According to SCAN, monoclinic ordered BaGeS1.5Se1.5 in #12 has an average DOS within approximately ±0.2 eV of the Fermi level of 0.173 states/eV per atom. At the PET-OMAD-S (machine-learned potential) level, zinc-blende Si0.5Ge0.5 (remark: without LO-TO splitting) shows a highest optical phonon frequency at Γ of 403 cm-1. Measurements on Si0.5Ge0.5 (diamond-type random alloy, Fd-3m) find a highest zone-centre phonon of 490 cm⁻¹ (film, 300 K, Raman scattering). According to DFT-PBEsol, BeZnO2 in P3m1 (-1.5% uniaxial strain along [1-100]) has a calculated electronic band gap of 2.04 eV. At the DFT-PBEsol level, trigonal K2PdC2 in #164 shows a cell length a of 5.062 angstrom, a c-axis length of 5.233 angstrom, a ρ_calc of 2.983 g/cm³ and a mean nearest-neighbour (NN) spacing of 2.092 angstrom. Experiment gives it a = 5.106 Å (298 K, neutron powder diffraction). At the GLLB-SC level, RuSbS in P21/c shows a CBM effective mass of 1.63 m_0. According to WC, TiNiCuAl in P4mm (remark: doubtful: it includes the strain energy of another functional's geometry) has an E_f of -0.36 eV/atom. According to rev-vdW-DF2, B2 RuAl in #221 has an average DOS within approximately ±0.2 eV of the Fermi level of 0.801 states/eV per atom and a mean Fermi speed of 5.530 10⁵ m/s. According to PBEsol0, trigonal ordered GaTe0.5Se0.25S0.25 in #156 has a calculated minimum direct band gap of 1.424 eV.